First-principles data

rev-vdW-DF2 run on MgTe [F-43m] finished: volume = 33.8 Å³ per atom [experiment: MgTe (P63mc): volume = 32.42 Å³/atom (diffraction)]
optB88-vdW run on Li3Te2 [P4mm, No. 99] finished: density of states within about 0.2 eV of the Fermi level = 0.397 states/eV per atom
r2SCAN meta-GGA run on Na [Im-3m], -1.5% biaxial strain in the (111) plane finished: resistivity times mean free path, ρλ (in the basal plane) = 14.13 10⁻¹⁶ Ω m², resistivity times mean free path, ρλ (along c) = 14.16 10⁻¹⁶ Ω m², mean in-plane stress, positive in tension = -0.215 GPa
PET-OMAD-S (machine-learned potential) run on BeCuInSe3 [Cm] finished: bulk modulus = 64 GPa
mBEEF run on AlNbO4 [F-43m, No. 216] (remark: doubtful) finished: hole mass (harmonic mean over directions) = 2.340 m_e
r2SCAN meta-GGA run on NbMo2C2N [Amm2, No. 38] finished: lowest optical phonon at the zone centre (negative if imaginary) = 249.8 cm⁻¹
HSE06 hybrid DFT run on RbAgPtF6 [P312, No. 149] finished: theoretical smallest direct gap = 4.239 eV
DFT (PBEsol) run on SrAlInSnO6 [R3, No. 146], +2% (11-20) biaxial strain finished: lowest optical phonon at the zone centre (negative if imaginary) = 93.03 cm⁻¹, mean electronic relative permittivity = 3.480, long-wavelength refractive index (mean over directions) = 1.865
PET-MAD-S 1.6+D3(BJ) (machine-learned potential) run on Ga8TeSe7 [P3m1] finished: lowest optical phonon at the zone centre (negative if imaginary) = 12.25 cm⁻¹
r2SCAN meta-GGA run on WNi3Mg2 [P4/mmm, No. 123] finished: lowest optical phonon at the zone centre (negative if imaginary) = 95.49 cm⁻¹
DFT-LDA run on NbO-type WN finished: volume = 11.1 Å³ per atom [experiment: WN (P-6m2): volume = 10.23 Å³/atom (diffraction)]
HSE06 hybrid DFT run on ZrTaSn2S8 [C2/m, No. 12] finished: volume = 23.7 Å³ per atom
r2SCAN meta-GGA run on ScHfZr3 [Cm, No. 8], +1.6% (001) biaxial strain finished: lattice constant a = 10.29 Å, lattice constant b = 4.581 Å, lattice constant c = 7.214 Å, density = 7.001 g/cm³, mean distance to the nearest neighbour = 3.163 Å, shortest distance from Hf to its first shell of neighbours = 3.183 Å
DFT (PBEsol) run on LaPdCuZn [R3m, No. 160], -2.4% (11-20) biaxial strain finished: volume = 18.9 Å³ per atom
r2SCAN+rVV10 run on AlBN2 [Pm], at 10 GPa (remark: without LO-TO splitting) finished: top optical phonon = 984 cm⁻¹
optPBE-vdW run on TaMnIrAl [F-43m, No. 216], +1.5% strain along the [111] axis, no transverse cell relaxation (remark: without LO-TO splitting) finished: top optical phonon = 295 cm⁻¹